SevenNet-l3i5 (machine-learned potential) gives GaCuSSe in Cc, #9 a volume of 20.8 Å³ per atom. r²SCAN+rVV10 gives LaI3 in R-3, #148 a volume of 47.6 Å³ per atom. DFT-PBEsol predicts that OsO2 in P4_2/mnm, #136 has a volume of 10.6 Å³ per atom. As measured, OsO2 (P42/mnm) has a volume of 10.75 Å³/atom (diffraction). DFT-PBE predicts that Ag in Im-3m, #229 has a volume of 17.9 Å³ per atom. In experiments on Ag (Fm-3m), the volume is 16.87 Å³/atom (diffraction). r²SCAN+D3(BJ)-ATM predicts that Li2TiF6 in P42/mnm has a volume of 10.4 Å³ per atom. In the lab, Li2TiF6 (P42/mnm) shows a volume of 10.64 Å³/atom (diffraction). DFT (LDA) predicts that ZnHg3CdMgTe6 in P1, #1 has a volume of 32.1 Å³ per atom. DFT-PBE predicts that NbAg3Te3S in R3m, #160 has a volume of 31.9 Å³ per atom. DFT-PBE gives rock-salt PbS a volume of 27.0 Å³ per atom. Experiment gives it a volume of 25.98 Å³/atom (200 K, diffraction). DFT-PBE predicts that Pd has a volume of 15.3 Å³ per atom. When it is measured, the volume is 14.75 Å³/atom (diffraction). DFT-PBEsol gives Al2CdS4 in C2, #5 a volume of 22.1 Å³ per atom. Measurements on Al2CdS4 (I-4) find a volume of 22.82 Å³/atom (diffraction). revPBE gives In2GaScO6 in R3, #146 a volume of 12.2 Å³ per atom. DFT-PBE predicts that Al2Sc2YN5 in Immm, #71 has a volume of 11.2 Å³ per atom.